* ordered Zr0.5Ti0.5O2 (I41md, tetragonal): PBE0 calculated bandgap 4.59 eV [measured: Zr0.5Ti0.5O2 (alloy, Pbcn): band gap 3.65 eV (diffuse reflectance at room temperature)]
* PtNi2 intermetallic (P-3m1, trigonal): EAM (force field) volume per atom 12.0 Å³/atom
* pyrite-type OsS2 (Pa-3, cubic), point defect Ta_Os, doped with 25% tantalum: DFT-PBEsol (remark: doubtful) total magnetic moment per cell 0.000 μB, largest single-site spin moment (m_max) 0.000 μB
* zirconium vanadium carbide ZrVC2 (P4/mmm, tetragonal), point defect N_C (next to 4 V and 2 Zr), 1/16 substitution: PET-OMAD-S (machine-learned potential) substitution energy -2.03 eV
* BiSbSeTe2 (P2/m, monoclinic): rev-vdW-DF2 volume per atom 33.0 Å³/atom
* Si3C2Ge (I-4m2), (100) surface, 4.9 Å film: PET-MAD-S 1.6 (machine-learned potential) γ_surf 1.68 J m-2
* GeTiO3 (R-3, rhombohedral), nanosheet, thickness 1 layer: rev-vdW-DF2 ionisation energy 5.91 eV
* CaCH2O3Cl (C2/m, monoclinic), neutral point defect Li_i, 32-site supercell, all Δμ = 0 relative to the elemental phases: MACE-MPA-0 (machine-learned potential) E_f -1.77 eV
* ordered In0.4Ga0.4Al0.2P (Cm, monoclinic), (010) slab, thickness t = 7.9 Å: B3LYP ionisation energy 5.99 eV
* cobalt iodide CoI2 (P-3m1, trigonal), nanosheet, number of layers: 2: rev-vdW-DF2 work function Φ 4.79 eV
* ordered Hf0.75Zr0.25N (Pm-3m, cubic): DFT (LDA) mean density of states in a window of roughly ±0.4 eV centred on E_F 0.309 states/eV per atom
* MoW3Se8, sheet: DFT-PBEsol mean nearest-neighbour (NN) spacing 2.520 Å, distance between the outermost atomic planes 3.344 Å, cell length a 6.536 Å, avg. distance from Mo to its 6 NNs 2.519 Å, avg. distance from W to its 6 NNs 2.522 Å
* ordered W0.5Mo0.5Te2 (P-3m1, trigonal), neutral point defect Te_i, 36-site supercell, all Δμ = 0 relative to the elemental phases: rev-vdW-DF2 E_f 1.97 eV
* NaCl-type BaS, (110) slab, thickness t = 4.4 Å: DFT (LDA) mean nearest-neighbour (NN) spacing 2.914 Å, vertical distance between the film's topmost and bottommost nuclei 1.947 Å, shortest nearest-neighbor distance 2.914 Å
* ordered In0.25Ga0.75As (Amm2, orthorhombic), neutral point defect V_As (next to 2 Ga and 2 In), 32-site supercell, all Δμ = 0 relative to the elemental phases: DFT (LDA) (remark: doubtful: it includes the strain energy of another functional's geometry) E_f 2.33 eV
* Sb4AsTe4Br, nanosheet: DFT-r2SCAN (remark: doubtful) E_vac − E_CBM 4.58 eV